First-principles data

crystal  space group  case  functional  remark  static dielectric constant  observed
tetragonal Zn$_2$SnSiN$_4$  I-4  -  r2SCAN+D3(BJ)  -  10.4  -
monoclinic InCuSnS$_3$  P2$_1$/m  -  PBEsol  doubtful  40.9  -
triclinic InAu$_2$AsS$_4$  P1  at 4 GPa  PBEsol  doubtful  21.1  -
rhombohedral ScAl$_3$N$_4$  R3m  under biaxial strain of +0.75% in the (0001) plane  r²SCAN  -  9.6  Al0.75Sc0.25N (wurtzite, P63mc): static permittivity 12.5 (film, along c, impedance spectroscopy)
monoclinic NaTlS$_5$  Cm  -  PBEsol  -  12.3  -
rhombohedral Ga$_3$AlN$_4$  R3m  -  PBEsol  -  9.9  -
LiBSe2  I-42d  at 3 GPa  PBEsol  -  8.4  -
tetragonal NaMgAsO$_4$  I-4  at 10 GPa  r²SCAN  -  4.9  -
orthorhombic KRbPdH$_2$  Cmcm  -  r²SCAN  -  9.0  -
orthorhombic tridymite (SiO$_2$)  C222$_1$  -  r²SCAN  -  3.9  SiO2 (phase not stated): static permittivity 3.9
tetragonal Ag$_2$InBS$_4$  I-4  under biaxial strain of +1% in the (001) plane  r²SCAN  -  10.1  -
orthorhombic Ga$_2$Al$_2$PAs$_3$  Fmm2  under biaxial strain of -1.5% in the (001) plane  r2SCAN+D4  -  11.1  -
tetragonal CsRbTe  P4/nmm  under biaxial strain of +3% in the (001) plane  PBEsol  -  6.5  -
Lu1 Nb1 O1 S3  No. 5  -  r²SCAN  doubtful  43.8  -
LiTiRhPb  F-43m  +0.5% uniaxial strain along [001]  r²SCAN  -  35.1  -
trigonal RbAg$_3$Te$_2$  P-3m1  (0001)-plane biaxial strain: +1.6%, cell clamped out of plane  PBEsol  -  8.1  -